Computed values

| Crystal | Space group | System | experiment | Method | Remark | Result |
|---|---|---|---|---|---|---|
| HfNbC2 | R-3m | - | - | PBEsol | - | frequency of the lowest Γ-point optical mode (negative values denote imaginary frequencies) 153.5 cm-1; phonon-limited basal-plane resistivity at 300 K 19.24 μΩ cm; c-axis ρ_e-ph at 300 K 16.93 μΩ cm; electron-phonon coupling constant λ 0.546; 300 K electron mean free path 5.982 nm |
| ScYAl2N4 | R3m, No. 160 | - | - | PBEsol | without LO-TO splitting | top zone-centre optical mode 703 cm-1 |
| ordered Hf0.25Ti0.75N | P-6m2, No. 187 | - | - | PBEsol | - | V/N 9.8 Å3/atom |
| BaPd2P2 | I4/mmm, No. 139 | - | - | PET-OMAD-S (machine-learned potential) | - | bulk modulus B 105 GPa |
| rock-salt CsCl | Fm-3m | - | CsCl (Pm-3m): bulk modulus 17.1 GPa (piston volume) | PBEsol | - | bulk modulus B 15 GPa |
| beta-PdCu | - | +2.4% equibiaxial strain in (001) | - | PBE | - | mean Fermi velocity ⟨v_F⟩ 3.637 10⁵ m/s; directionally averaged bare plasma frequency 5.561 eV; in-plane Drude plasma frequency 5.441 eV; ħω_p,c 5.792 eV; direction-averaged ρλ 10.16 10⁻¹⁶ Ω m²; in-plane ρ_0 × λ (⊥ c) 10.48 10⁻¹⁶ Ω m² |
| CuAu-ordered GaAlN2 | P-4m2 | - | Al0.5Ga0.5N (alloy, P63mc): electronic permittivity 4.4 (film, in the basal plane, infrared ellipsometry) | PBEsol | - | frequency of the lowest Γ-point optical mode (negative values denote imaginary frequencies) 251.5 cm-1; average electronic part of the relative permittivity 5.186; mean κ_lat (T = 300 K) 132.2 W m-1 K-1; 300 K lattice thermal conductivity (LTC) transverse to the c axis 144.9 W m-1 K-1; κ_l,avg (300 K, no isotope scattering) 140.9 W m-1 K-1; orientationally averaged refractive index in the long-wavelength limit 2.277 |
| ordered NaI0.5Cl0.5 | P4/mmm, No. 123 | - | - | PBEsol | - | Debye temperature (elastic) 204.0 K |
| YTiGa | P4/nmm, No. 129 | - | - | r²SCAN | - | V/N 21.7 Å3/atom |
| LiMgAs | F-43m, No. 216 | pressure: 5 GPa | - | PET-OMat-S (machine-learned potential) | - | V/N 18.2 Å3/atom |
| rorisite (CaFCl) | - | - | - | LDA | - | m_e* 0.62 m_0 |
| zinc-blende CdS | F-43m | - | band gap 2.5 eV (cubic, direct) | LAK | - | calculated bandgap energy 1.74 eV |